DFT results

SrZnPF(100) (P4/nmm, No. 129), d_slab = 4.0 Å
functional: DFT-PBE
calculated bandgap energy: 1.28 eV

GeSiN2O(010) (Cc, No. 9), d_slab = 5.7 Å
functional: HSE06@PBE
calculated bandgap energy: 3.28 eV

AlVRe2 (F-43m, No. 216)
functional: DFT-PBE
calculated bandgap energy: 0.00 eV

hcp Zn
functional: LDA (VWN)
calculated bandgap energy: 0.00 eV
expt.: band gap 0 eV (a metal, no gap)

chalcopyrite CuInSe2
functional: HSEsol
calculated bandgap energy: 0.67 eV
expt.: band gap 1.01 eV (tetragonal, direct)

InGa3N4 (Cm)
functional: MS2
calculated bandgap energy: 1.02 eV
expt.: InGa3N4 (alloy, P63mc): band gap 2.55 eV (film, 105 nm, 295 K, optical transmission)

cubic vacancy-ordered double perovskite Rb2SnI6
functional: LDA (VWN)
calculated bandgap energy: 0.00 eV

Li3AlGa2S3Se3 (Cm, No. 8)
functional: DFT-r2SCAN
calculated bandgap energy: 1.21 eV

β-Si3N4(0001) (P6_3/m, No. 176), d_slab = 5.9 Å
functional: HSE06@PBE
calculated bandgap energy: 3.64 eV
expt.: bulk Si3N4 (amorphous): band gap 5.0 eV (298 K)

YNbO4(100) (P2_1, No. 4), d_slab = 15.3 Å
functional: optB86b-vdW
calculated bandgap energy: 2.55 eV
expt.: bulk YNbO4 (C2/c): band gap 4.1 eV

CrTaTe4 (Pmn2_1, No. 31)
functional: DFT (LDA)
calculated bandgap energy: 0.00 eV

WC-type VN
functional: DFT-PBE
calculated bandgap energy: 0.00 eV
expt.: VN (NaCl type, Fm-3m): band gap 0 eV (a metal, no gap)